DFT results

MACE-MPA-0 (machine-learned potential) gives Pd₃Ni₃Zn₂N₂ (P4mm, No. 99) a mean atomic volume of 12.4 Å³ per atom.
PBE gives cubic perovskite CsCdF3 (Pm-3m) (+1% biaxial strain in the (111) plane) an electron effective mass of 0.41 m0.
PET-OMat-S (machine-learned potential) predicts that alpha-LiAlO₂ (at 12 GPa) has a mean atomic volume of 7.6 Å³ per atom. When LiAlO2 (P41212) at ambient pressure is measured, the volume is 10.52 Å³/atom (diffraction).
RPBE gives ordered Si₀.₅Ge₀.₅O₂ (P2₁, No. 4) (biaxially strained by +1.5% in the (001) plane) an electron effective mass of 0.57 m0.
r2SCAN+rVV10 predicts that hexagonal NbB₂ has a density of states within about 0.2 eV of the Fermi energy of 0.323 states/eV per atom, a mean Fermi velocity ⟨v_F⟩ of 8.495 10⁵ m/s, an arithmetic mean of the Voigt and Reuss shear moduli of 204.0 GPa, a Hill-averaged Young's modulus of 498.6 GPa, a C11 of 603.7 GPa and a C12 of 132.0 GPa. Experiment gives it a Young's modulus of 539 GPa (powder).
LDA gives ScTaO₄ (P4̄m2, No. 115) a ΔH_f of -3.50 eV per atom.
rev-vdW-DF2 predicts that Pt₃AlPb₂I₂ (Imm2, No. 44) has a mean atomic volume of 26.4 Å³ per atom.
PET-MAD-S 1.6+D3(BJ) (machine-learned potential) predicts that RuO4 (C2/c) (+1.5% biaxial strain in the (100) plane) has a mean atomic volume of 15.4 Å³ per atom.
rev-vdW-DF2 predicts that CuMnSeTe (Fmm2) (remark: not the ground state) has a total magnetic moment per atom of 0.01 μ_B/atom.
mBJ gives BaSr₂Ti₃O₉ (P3̄m1, No. 164) (biaxially strained by +1% in the (0001) plane, cell otherwise fixed) a direction-averaged hole mass m_h (harmonic mean) of 1.389 m0.
PBEsol gives hexagonal LaBr₃ (P6₃/m, No. 176) (biaxially strained by -2.4% in the (0001) plane) a mean atomic volume of 29.5 Å³ per atom. As measured, unstrained LaBr3 (P63/m) has a volume of 30.98 Å³/atom (diffraction).
revTPSS predicts that ordered TiMoGe₁.₅Si₂.₅ (Amm2, No. 38) has a calculated bandgap of 0.00 eV.